According to DFT-HSE06, the (11-20) surface plane of titanium gallium nitride Ti2GaN (R3m) (film 8.9 angstroms in thickness) has a theoretical bandgap energy of 0.00 eV.
According to DFT-r2SCAN, a (100) film of barium manganese nitride BaMnN3 (thickness t ≈ 8 Å (ordered-cell indices), Re substitution at the outermost Mn sites) has a theoretical bandgap energy of 0.00 eV.
At the r²SCAN+rVV10 level, the cobalt nickel indium antimonide CoNiInSb (Pmma) shows a theoretical bandgap energy of 0.00 eV.
According to DFT-PBEsol, Rb2KTa3O9 (P3m1) has a theoretical bandgap energy of 2.19 eV.
According to DFT-r2SCAN, the (100) surface plane of yttrium ruthenium germanide YRu2Ge2 (I4/mmm) (film 4.2 angstroms in thickness) has a theoretical bandgap energy of 0.00 eV.
According to MS-B86bl, ordered YAs0.75Sb0.25 (Cmmm) has a theoretical bandgap energy of 0.00 eV.
At the DFT-HSE06 level, Bi2AsS2 (C2/m) shows a theoretical bandgap energy of 0.77 eV.
At the DFT-PBEsol level, the (010) surface plane of LaPSe (Pnma) (film 11.6 angstroms in thickness) shows a theoretical bandgap energy of 0.00 eV.
According to DFT-r2SCAN, a (010) film of Fe2P2O7 (about 12 Å thick, with Cr for the outermost Fe) has a theoretical bandgap energy of 0.92 eV.
At the HISS+SOC level, AuCa2O2Br (R-3m) shows a theoretical bandgap energy of 4.06 eV.
At the HISS+SOC level, the (101) surface plane of platinum telluride PtTe (P42/mmc) (film 13.6 angstroms in thickness) shows a theoretical bandgap energy of 0.80 eV. When bulk PtTe (R-3m) is measured, the band gap is 0 eV (a metal, no gap).
According to PBEsol+DMFT, the (100) surface plane of Sr-Rh-Sn compound SrRh2Sn2 (I4/mmm) (film 8.8 angstroms in thickness) has a theoretical bandgap energy of 0.00 eV.